First-principles data

crystal & symmetry & functional & remark & mean atomic volume [Å³ per atom] & observed \\
\hline
CeNi2Ge2 & I4/mmm & PBEsol & - & 16.0 & - \\
ordered Mg0.5Zn0.5GeO3 & Cm & rigid-ion Morse (force field) & - & 10.9 & - \\
TiNb2MnP2 & Pmn21 & PBEsol & - & 13.8 & - \\
ordered Hg0.25Zn0.75Se & Cm & Stillinger-Weber (force field) & - & 24.0 & - \\
ordered AgCl0.5Br0.5 & R-3m & PET-MAD-S 1.6 (machine-learned potential) & - & 22.8 & - \\
ZrSnS4 & P2/m & r2SCAN+D3(BJ) & - & 23.1 & - \\
ordered MgSn0.25Si0.25Ge0.5O3 & P1 & SevenNet-l3i5 (machine-learned potential) & - & 11.4 & - \\
Mg2Si & Fm-3m & PBE & - & 21.4 & volume = 21.34 Å³/atom (diffraction) \\
ordered Hf0.5Zr0.5SeTe & C2/m & PBE+D3(BJ) & - & 26.5 & - \\
ordered Hf0.75Ti0.25S2 & P2/m & PBE+D3(BJ) & - & 20.8 & - \\
Fe & Fm-3m & PBEsol & - & 9.8 & Fe (Im-3m): volume = 11.73 Å³/atom (diffraction) \\
BiSbS3 & C2/m & LDA & doubtful: it relaxed to a cell whose proportions differ from the given one's by over 8% & 23.4 & - \\